First-principles data

* B20 SnRh: DFT-r2SCAN calculated band gap 0.00 eV
* KB2TaO6 [R-3]: DFT-HSE06 calculated band gap 5.10 eV
* PdScGe [P-62m], same cell size and shape as TiPdGe: HSE03 calculated band gap 0.00 eV [lab value: unstrained PdScGe (P-62m): band gap 0 eV (a metal, no gap)]
* SFWO [Fm-3m]: LAK calculated band gap 0.00 eV
* In2Al2P3As [P-4m2]: LDA (VWN) calculated band gap 0.99 eV
* Ga3InP2As2 [Amm2]: TASK calculated band gap 1.55 eV
* TaWGeSi3 [P4mm]: r²SCAN-L calculated band gap 0.00 eV
* MgCd4S4Se [R3m]: DFT-HSE06 calculated band gap 1.85 eV
* ZnIn2SeS3 [Cm]: HISS calculated band gap 2.68 eV
* cinnabar (HgS) [P3221]: DFT-HSE06 calculated band gap 2.17 eV [lab value: band gap 2.1 eV (red form)]
* Pb2MgS2Se [I4/mmm], under 2 GPa: PBEsol+D3 calculated band gap 0.82 eV
* Zn2CdMg2Se5 [R3m], ε_biax = +1.5% in the (0001) plane: DFT-HSE06 calculated band gap 2.19 eV
* Ag2Sr2AsPO8 [Amm2]: PBEsol+D3(BJ) calculated band gap 1.48 eV
* CuHfSi2 [P4/nmm]: DFT-r2SCAN calculated band gap 0.00 eV
* CaMg2Al2Se6 [P1]: DFT-HSE06 calculated band gap 2.87 eV
* InSrB2O6 [R-3]: DFT-PBEsol calculated band gap 0.00 eV